Calculations on RhAu3Cu4 in I4/mmm with DFT-LDA yield a mean atomic volume of 13 Å3/atom.
Calculations on Sc3AsS in P2_1/m with r2SCAN meta-GGA yield a mean atomic volume of 20 Å3/atom.
With r2SCAN meta-GGA, we obtain for MgGa2Te4 in P-42m a mean atomic volume of 32 Å3/atom.
Calculations on IrRhGa4 in P4/mmm with MS-B86bl yield a mean atomic volume of 17 Å3/atom.
With r2SCAN meta-GGA, we obtain for AgCu7 in P-6m2 a mean atomic volume of 13 Å3/atom.
With DFT (PBEsol), we obtain for EuAgTeF in P4/nmm a mean atomic volume of 21 Å3/atom.
Calculations on CaMnO2 in P4/mmm with MACE-MPA-0 (machine-learned potential) (remark: not the ground state) yield a mean atomic volume of 13 Å3/atom.
With DFT (PBEsol), we obtain for Fe4Ir2GaSi in P-4m2 a mean atomic volume of 12 Å3/atom.
With DFT (PBEsol), we obtain for orthorhombic perovskite CdTiO3 in Pnma a mean atomic volume of 11 Å3/atom. When CdTiO3 (Pna21) is measured, the volume is 11.03 Å³/atom (diffraction).
Calculations on Pb2LiCuS2F2 in P-4m2 with rSCAN yield a mean atomic volume of 17 Å3/atom.
Calculations on K4AuCuAsP in Cm (at 3 GPa) with N12 yield a mean atomic volume of 25 Å3/atom.
Calculations on CuPt in Pmma with DFT (PBEsol) yield a mean atomic volume of 13 Å3/atom.
Calculations on W2Ru5Al in Amm2 with PET-OMat-S (machine-learned potential) yield a mean atomic volume of 14 Å3/atom.
With r2SCAN+rVV10, we obtain for TlGeS3 in P-31m a mean atomic volume of 23 Å3/atom.
With PET-MAD-S 1.6+D3(BJ) (machine-learned potential), we obtain for In4S2Se3Te in Pm (at 4.5 GPa) a mean atomic volume of 24 Å3/atom.
Calculations on TaNb11 in Immm (-1% biaxial strain in the (010) plane) with MACE-MPA-0 (machine-learned potential) yield a mean atomic volume of 18 Å3/atom.